| compound | space group | method | cell volume per atom [Å3/atom] | experiment |
|---|---|---|---|---|
| CuAl2-type CrSb₂ | I4/mcm, no. 140 | PBEsol | 19.4 | CrSb2 (Pnnm): volume 22.59 Å³/atom (diffraction) |
| WHfO4 | Pmmm | PBEsol | 11.8 | - |
| Zr4CN3 | Cmmm | PBE | 12.4 | - |
| monoclinic HfZrSi₂C₄ | Cm, no. 8 | PET-MAD-S 1.6 (machine-learned potential) | 12.7 | - |
| orthorhombic SrHfTe₆ | Amm2, no. 38 | PBE+D3(BJ) | 29.0 | - |
| Ru3RhCo2Al6 | Cmmm | vdW-DF2 | 13.8 | - |
| Ge2Si3 | C2/m | PBEsol | 21.2 | - |
| dhcp Co | P6₃/mmc, no. 194 | PBE | 10.9 | Co (Fm-3m): volume 11.17 Å³/atom (diffraction) |
| rhombohedral Ca₂Pt₃O₈ | R3̄m, no. 166 | PBE | 13.7 | volume 13.13 Å³/atom (diffraction) |
| monoclinic Ga₂Al₂AsSb₃ | Pm, no. 6 | PBEsol | 27.2 | - |
| Ca2ScRuO6 | R-3 | PBE | 12.3 | - |
| HfSnSiGeO8 | Cmm2 | MACE-MPA-0 (machine-learned potential) | 10.6 | - |
| PtNiSi2 | Pmc21 | PBEsol | 13.3 | - |
| 1T-SnSe₂ | P3̄m1, no. 164 | r2SCAN+D3(BJ) | 26.3 | volume 25.73 Å³/atom (diffraction) |
| Al8As7P | P3m1 | SevenNet-l3i5 (machine-learned potential) | 23.1 | - |
| hexagonal Al₅BN₆ | P6̄2m, no. 189 | r2SCAN+rVV10 | 11.7 | - |